Task: estimate the HSE06 result for In8Al2N8BiSb (space group Pm).
Answer: electronic density of states near the Fermi level (within about 0.4 eV) 0.097 states/eV per atom

Task: estimate the r²SCAN result for MgVO3 (space group Cmcm) (-3% biaxial strain in the (010) plane).
Answer: electron band mass 2.29 m_e

Q: What does Stillinger-Weber (force field) give for Cd2Hg2Te3S (space group P1, no. 1) (-3% uniaxial strain along [001], other dimensions held)?
A: The E_strained − E_unstrained is 6.000 meV/atom and the uniaxial stress σ (positive in tension) is -2.049 GPa.

Q: What does r²SCAN give for Ca4As2ClI (space group R3m, no. 160) (R3m order with 20% unlike pairs)?
A: The energy measured from that of the R-3m ordering with an unlike-pair fraction of 40% is 181.5 meV/atom.

Q: What does MACE-MPA-0 (machine-learned potential) give for BaSnBi2 (space group Cmcm) (+1% biaxial strain in the (100) plane)?
A: The E_strained − E_unstrained is 0.583 meV/atom and the mean in-plane stress (negative in compression) is 0.264 GPa.

Task: estimate the HSE06 result for Zr3Sn (space group P6_3/mmc, no. 194).
Answer: electronic density of states near the Fermi level (within about 0.2 eV) 0.705 states/eV per atom

Task: estimate the r²SCAN result for HfScCu2Si2 (space group P2_1/m, no. 11).
Answer: crystallographic density Dx 7.378 g/cc, average nearest-neighbor distance ⟨dNN⟩ 2.496 Å, length of lattice vector a 6.477 Å, b-axis lattice constant 3.926 Å, length of lattice vector c 7.200 Å and lattice parameter β (conventional cell) 90.47 °

As measured, unstrained La2NiO4 (I4/mmm) has a volume of 13.52 Å³/atom (diffraction).
Task: estimate the r²SCAN result for La2NiO4 (space group I4/mmm, no. 139) (+1% biaxial strain in the (001) plane).
Answer: average volume per atom 13.6 Å3/atom